DFT results

Within HSE06, wurtzite ZnTe is found to have a calculated width of the largest electronic gap close to E_F of 2.244 eV and a calculated HOMO-LUMO energy gap ΔE_HL of 2.244 eV. Measurements on ZnTe (P63mc) find a band gap of 2.3 eV (nanostructure, micro-photoluminescence of single nanowires at room temperature).
Within PBE0, Ga2TeSe (space group P3m1) is found to have a calculated width of the largest electronic gap close to E_F of 1.557 eV and a calculated HOMO-LUMO energy gap ΔE_HL of 1.557 eV. Experimentally, GaTe0.5Se0.5 (alloy, monoclinic, C2/m) has a band gap of 1.8 eV (nanostructure, photoluminescence).
Within DSH, CdZn5S4Te2 (space group P3m1) is found to have a calculated width of the largest electronic gap close to E_F of 1.552 eV and a calculated HOMO-LUMO energy gap ΔE_HL of 1.552 eV.
Within HISS+SOC, the point defect Al_In (site 2 of 4) in In4Ga3P3Sb4 (space group P1) (site fraction 1/8) is found to have a calculated width of the largest electronic gap close to E_F of 0.931 eV and a calculated HOMO-LUMO energy gap ΔE_HL of 0.931 eV.
Within HISS, the point defect Bi_Se (site 1 of 3) in Ag3PSe4 (space group Pmn21) (site fraction 1/16) is found to have a calculated width of the largest electronic gap close to E_F of 0.833 eV, a calculated HOMO-LUMO energy gap ΔE_HL of 0.833 eV, a total spin magnetic moment of the cell of 1 μ_B and a largest atomic spin magnetic moment of 0.283 μ_B.
The point defect Co_Li in K2LiSb (space group Cmcm) (site fraction 1/8) was studied in r2SCAN, where its calculated width of the largest electronic gap close to E_F equals 1.173 eV and its calculated HOMO-LUMO energy gap ΔE_HL equals 1.173 eV.
The point defect Ti_Sn in AgBiSnS4 (space group Imma) (site fraction 1/4) was studied in DD-r2SCANH, where its calculated width of the largest electronic gap close to E_F equals 0.778 eV and its calculated HOMO-LUMO energy gap ΔE_HL equals 0.778 eV.
A neutral Ga-on-Al antisite in InGaAl2O6 (space group R-3) (40-atom cell) was studied in B1WC, where its calculated width of the largest electronic gap close to E_F equals 4.623 eV and its calculated HOMO-LUMO energy gap ΔE_HL equals 4.623 eV.
stannite Cu2CdGeSe4 (space group I-42m) was studied in HSEsol+SOC (remark: doubtful), where its calculated width of the largest electronic gap close to E_F equals 0.836 eV. Measurements on it find a band gap of 1.29 eV (300 K).
Within TASK, the point defect In_Mg (site 2 of 2) in Mg3Zn5O8 (space group Fmm2) (site fraction 1/6) is found to have a calculated width of the largest electronic gap close to E_F of 2.393 eV and a calculated HOMO-LUMO energy gap ΔE_HL of 0.000 eV.
The point defect Ag_Cu in Cu2CdSiSe2Te2 (space group Fmm2) (10% Ag doping) was studied in HSE06, where its calculated width of the largest electronic gap close to E_F equals 1.175 eV and its calculated HOMO-LUMO energy gap ΔE_HL equals 1.175 eV.
The point defect Bi_Si (site 1 of 2) in beta-B3Si (site fraction 1/16) was studied in HSE06, where its calculated width of the largest electronic gap close to E_F equals 1.748 eV and its calculated HOMO-LUMO energy gap ΔE_HL equals 0.000 eV. Experiment gives undoped B3Si (Imma) a band gap of 2.0 eV (diffuse reflectance).
The point defect O_F in NiS6F2 (space group C2/m) (site fraction 1/8) was studied in HSE06, where its calculated width of the largest electronic gap close to E_F equals 2.292 eV, its calculated HOMO-LUMO energy gap ΔE_HL equals 2.292 eV, its total spin magnetic moment of the cell equals 1 μ_B and its largest atomic spin magnetic moment equals 0.554 μ_B.
The point defect O_F in Cs3H2F (space group I4/mmm) (site fraction 1/5) was studied in r2SCAN, where its calculated width of the largest electronic gap close to E_F equals 2.555 eV and its calculated HOMO-LUMO energy gap ΔE_HL equals 0.440 eV.
Within HSE06, the point defect C_N (site 3 of 7) in YSc5InN7 (space group Cm) (site fraction 1/28) (remark: doubtful: a missing or small moment may come from starting with too little spin, or none) is found to have a calculated width of the largest electronic gap close to E_F of 1.277 eV, a calculated HOMO-LUMO energy gap ΔE_HL of 0.000 eV, a total spin magnetic moment of the cell of 0.000 μ_B and a largest atomic spin magnetic moment of 0.000 μ_B.
Within GW (G₀W₀@r2SCAN), the point defect Va_O (q = 0) (next to 4 Mg and 2 V) in Mg3VO4 (space group P2/c) (32 atoms/cell) is found to have a calculated width of the largest electronic gap close to E_F of 3.222 eV and a calculated HOMO-LUMO energy gap ΔE_HL of 3.222 eV.